Within GFN1-xTB (tight binding), the point defect Ta_Nb in WNbS4 (#187) (25% Ta-doped) is found to have a N(E) within ~0.4 eV of EF of 0.462 states/eV per atom.
Within DFT (PBE), Ta3Nb3Fe7 (R3m) is found to have a N(E) within ~0.4 eV of EF of 1.057 states/eV per atom, an electron spin polarization in an energy window around EF of -6.36 % and a largest local spin magnetic moment μ_spin of 1.433 μ_B.
Within AM05, AlInTi4C2 (#187) is found to have a N(E) within ~0.4 eV of EF of 0.377 states/eV per atom.
The point defect N_C (site 3 of 4) in Si2CGe (#156) (substitution level 1/12) was studied in r2SCAN meta-GGA, where its N(E) within ~0.4 eV of EF equals 0.138 states/eV per atom.
Hf2Ge (#140) was studied in DFT (PBE), where its N(E) within ~0.4 eV of EF equals 0.454 states/eV per atom.
Within DFT-LDA, Sb substituting for Si (site 2 of 3) in Pt4GeSi3 (Pm) (1 in 12) is found to have a N(E) within ~0.4 eV of EF of 0.287 states/eV per atom.
Within DFT (PBEsol), the point defect v_Se^{×} in ordered YTe0.5Se0.5 (#166) (28-site supercell) is found to have a N(E) within ~0.4 eV of EF of 0.530 states/eV per atom.
The point defect B_i^{×} in ordered Mg1.5Zn0.5In (#189) (36-site supercell) was studied in DFT (PBE), where its N(E) within ~0.4 eV of EF equals 0.401 states/eV per atom.
Zr3N2 (C2/m) was studied in rSCAN, where its N(E) within ~0.4 eV of EF equals 0.443 states/eV per atom.
The point defect v_C^{×} in Ti2CN (#59) (32-site supercell) was studied in r2SCAN meta-GGA, where its N(E) within ~0.4 eV of EF equals 0.311 states/eV per atom.
The point defect Ta_i^{×} in ordered Ta0.25Nb0.75Se2 (#156) (36-site supercell) was studied in optB88-vdW, where its N(E) within ~0.4 eV of EF equals 0.508 states/eV per atom.
Within r2SCAN meta-GGA, Zr substituting for Sc in C15 ScAl2 (Fd-3m) (1 in 8) is found to have a N(E) within ~0.4 eV of EF of 0.469 states/eV per atom.
Experiment gives Ir (Fm-3m) a shear modulus of 209 GPa (fcc), a Young's modulus of 520 GPa (polycrystal, annealed), a C11 of 580 GPa (single crystal, 300 K), a C12 of 249 GPa (fcc) and a C44 of 270 GPa (0 K). Within optB88-vdW, Ir is found to have a N(E) within ~0.4 eV of EF of 1.024 states/eV per atom, a Hill shear modulus of 196.0 GPa, a polycrystalline Young's modulus (Hill) of 491.0 GPa, an elastic stiffness coefficient c11 of 525.5 GPa, an elastic stiffness coefficient c12 of 233.6 GPa and an elastic stiffness coefficient c44 of 238.7 GPa.
Within rev-vdW-DF2, ordered Hf0.5Ti0.5Si2 (#6) is found to have a N(E) within ~0.4 eV of EF of 0.288 states/eV per atom.
Within r2SCAN meta-GGA, the point defect Ti_Cr in Cr2FeS4 (#141) (substitution level 1/8) is found to have a N(E) within ~0.4 eV of EF of 0.429 states/eV per atom, an electron spin polarization in an energy window around EF of 62.30 %, a net spin magnetisation per cell of 5.559 μ_B and a largest local spin magnetic moment μ_spin of 2.982 μ_B.
Within DFT (PBE), Mo3Ta3N4 (#99) is found to have a N(E) within ~0.4 eV of EF of 0.334 states/eV per atom.
IrCaS3 (#63) was studied in LDA (VWN) (remark: doubtful), where its N(E) within ~0.4 eV of EF equals 0.595 states/eV per atom.
Within DFT-LDA, W3NbC4 (#221) is found to have a N(E) within ~0.4 eV of EF of 0.451 states/eV per atom, a Hill shear modulus of 193.5 GPa and a polycrystalline Young's modulus (Hill) of 497.6 GPa.
Within MS2, pyrite CuS2 is found to have a N(E) within ~0.4 eV of EF of 0.508 states/eV per atom.
NiPdSi4 (#166) was studied in optB88-vdW, where its N(E) within ~0.4 eV of EF equals 0.319 states/eV per atom.
Within DFT (PBEsol), the point defect v_N^{×} in MoW2N3 (#155) (24-site supercell) is found to have a N(E) within ~0.4 eV of EF of 0.442 states/eV per atom.
PbMgCSe (#160) was studied in PBE+D3(BJ), where its N(E) within ~0.4 eV of EF equals 0.273 states/eV per atom.
Within DFT (PBEsol), the point defect C_i^{×} in MoW2Si6 (#69) (27-site supercell) is found to have a N(E) within ~0.4 eV of EF of 0.178 states/eV per atom.
Zr3CN2 (#11) was studied in DFT (PBEsol), where its N(E) within ~0.4 eV of EF equals 0.284 states/eV per atom.